{"formula": "fcc Ru", "xc": "DFT (r2SCAN)", "plasma frequency [eV]": 10.80, "rms Fermi velocity [×10⁵ m/s]": 7.60, "resistivity times mean free path [×10⁻¹⁶ Ω m²]": 3.49, "measured": "Ru (P63/mmc): product of resistivity and mean free path 5.06 10⁻¹⁶ Ω m² (film, by Fuchs' model, Fuchs-Sondheimer fit of resistivity against thickness)"}
{"formula": "BaZnInGa2", "sg": "Imm2, no. 44", "xc": "DFT (r2SCAN)", "plasma frequency [eV]": 5.10, "rms Fermi velocity [×10⁵ m/s]": 8.21, "resistivity times mean free path [×10⁻¹⁶ Ω m²]": 16.3, "lowest plasma frequency [eV]": 4.06, "highest plasma frequency [eV]": 5.58, "resistivity times mean free path along best axis [×10⁻¹⁶ Ω m²]": 13.9}